First-principles data

| formula | space group | case | lab value | method | result |
|---|---|---|---|---|---|
| Be4HgSTe4 | R3m | - | - | PBEsol | lowest optical phonon at the zone centre (negative if imaginary) 19.89 cm⁻¹ |
| niobium monoarsenide | I4_1md | +2% equibiaxial strain in (110), other strain components zero | unstrained NbAs (I41md): band gap = 0 eV (metallic, no gap) | HISS | theoretical band gap 0.00 eV |